CuSiO3·H2O in R-3; r2SCAN; shear modulus (isotropic average) 43.7 GPa; E (polycrystalline average) 114 GPa; aggregate Poisson's ratio 0.309; elastic stiffness constant C11 159 GPa; elastic stiffness constant C12 74.5 GPa; elastic stiffness constant C13 63.2 GPa
B1 RbCl; LAK; shear modulus (isotropic average) 9.53 GPa; E (polycrystalline average) 24.8 GPa; aggregate Poisson's ratio 0.301; elastic stiffness constant C11 51.2 GPa; elastic stiffness constant C12 5.6 GPa; elastic stiffness constant C13 5.6 GPa; vs experiment: shear modulus 7.63 GPa, Young's modulus 19.73 GPa (NaCl structure, polycrystal, 298 K, Voigt-Reuss-Hill average of single-crystal constants, from single-crystal elastic constants), Poisson's ratio 0.297 (rock salt, 295 K, Hill average from single-crystal stiffnesses, ultrasonic pulse), C11 36.4 GPa (295 K), C12 6.2 GPa (rock salt, single crystal)